Computed values

r²SCAN+D3(BJ) gives monoclinic PtNb2Se6 [C2/m, #12] (at 2 GPa) a density of states within about 0.2 eV of the Fermi level of 0.175 states/eV per atom. DFT-PBEsol predicts that hexagonal Cu3Al [P63/mmc, #194] (-2.25% biaxial strain in the (10-10) plane) has a density of states within about 0.2 eV of the Fermi level of 0.306 states/eV per atom, an energy relative to the unstrained cell of 9.882 meV/atom and a mean in-plane stress, positive in tension of -6.118 GPa. DFT-r2SCAN predicts that tetragonal TaNi6Cd [P4/mmm, #123] (-3% biaxial strain in the (001) plane, other dimensions held) has a density of states within about 0.2 eV of the Fermi level of 0.739 states/eV per atom, an energy relative to the unstrained cell of 34.24 meV/atom and a mean in-plane stress, positive in tension of -15.67 GPa. r²SCAN+D3(BJ) predicts that trigonal TaZr2S2Se4 [P3m1, #156] (on the lattice of TaMo2S2Se4) has a density of states within about 0.2 eV of the Fermi level of 0.419 states/eV per atom. DFT-r2SCAN predicts that monoclinic Ta2Ti5 [C2/m, #12] has a density of states within about 0.2 eV of the Fermi level of 1.783 states/eV per atom. DFT-HSE06 gives trigonal Ba2Cu6In [P-3m1, #164] (on the lattice of Ba2Ag6In) a density of states within about 0.2 eV of the Fermi level of 0.439 states/eV per atom. DFT-r2SCAN predicts that monoclinic ordered Ag3Al0.5Ga1.5 [Cm, #8] (remark: doubtful) has a density of states within about 0.2 eV of the Fermi level of 0.319 states/eV per atom. HLE17 gives tetragonal TaAl [P4/mmm, #123] (on the lattice of TaRu) a density of states within about 0.2 eV of the Fermi level of 0.755 states/eV per atom and a mean Fermi velocity of 4.833 10⁵ m/s. WC gives tetragonal LaMnGe [P4/nmm, #129] a density of states within about 0.2 eV of the Fermi level of 0.813 states/eV per atom, a spin polarisation near the Fermi level of -71.45 % and a largest spin moment on one atom of 1.936 μB. Measurements on it find an ordered moment of 3.58 μB (for Mn, 2 K, neutron powder diffraction). DFT (LDA) gives tetragonal NiZrGeAs [P4/nmm, #129] (at 2 GPa) (remark: doubtful: the average over energy may be far from the value at the Fermi level itself, and can even change the other way) a density of states within about 0.2 eV of the Fermi level of 0.800 states/eV per atom. DFT-r2SCAN predicts that trigonal SrLaZn2Si2 [P-3m1, #164] (+2.25% biaxial strain in the (0001) plane) has a density of states within about 0.2 eV of the Fermi level of 0.374 states/eV per atom, an energy relative to the unstrained cell of 11.24 meV/atom and a mean in-plane stress, positive in tension of 3.381 GPa. DFT-HSE06 gives hexagonal Ti2TaC [P63/mmc, #194] a density of states within about 0.2 eV of the Fermi level of 0.645 states/eV per atom. DFT (LDA) predicts that hexagonal SrAl2 [P6/mmm, #191] has a density of states within about 0.2 eV of the Fermi level of 0.536 states/eV per atom and a mean Fermi velocity of 6.203 10⁵ m/s. MS-PBEl gives monoclinic SrCuF6 [C2/m, #12] (on the lattice of CaCuF6) a density of states within about 0.2 eV of the Fermi level of 0.495 states/eV per atom. DFT-HSE06 predicts that orthorhombic Pd4NiCuSn2 [Pmmm, #47] (+1.5% shear strain between [010] and [001]) has a density of states within about 0.2 eV of the Fermi level of 0.300 states/eV per atom, an energy relative to the unstrained cell of 0.698 meV/atom and a shear stress of 1.016 GPa. WC predicts that cubic MgLa3O [Pm-3m, #221] has a density of states within about 0.2 eV of the Fermi level of 0.781 states/eV per atom.